When MnRh (Pm-3m) is calculated with PBEsol, the mean atomic volume is 13.5 Å³/atom. When MnRh (Pm-3m) is measured, the volume is 14.10 Å³/atom (diffraction). When silver selenide (Ag2Se) (I4/mmm) (+0.5% isotropic strain within the (001) plane) is calculated with PET-OMat-S (machine-learned potential), the mean atomic volume is 22.3 Å³/atom. Measurements on unstrained Ag2Se (P212121) find a volume of 19.86 Å³/atom (290 K, diffraction). When Sn2Si (Imm2) is calculated with PET-OMAD-S (machine-learned potential), the mean atomic volume is 29.3 Å³/atom. When InGaAs2 (Cm) (+2.4% [010] uniaxial strain) is calculated with PBEsol, the mean atomic volume is 25.6 Å³/atom. When ZrSnSe4 (Cmmm) is calculated with PBEsol, the mean atomic volume is 26.6 Å³/atom. We ran PBEsol on alpha-Ta2C (P-3m1) (-1% biaxial strain in the (0001) plane) and found that its mean atomic volume is 13.4 Å³/atom. Measurements on unstrained Ta2C (P-3m1) find a volume of 13.77 Å³/atom (293 K, diffraction). We ran r2SCAN on Nb8C5 (R-3m) and found that its mean atomic volume is 13.3 Å³/atom. We ran PBE on TiTaC2 (P4/mmm) and found that its mean atomic volume is 10.7 Å³/atom.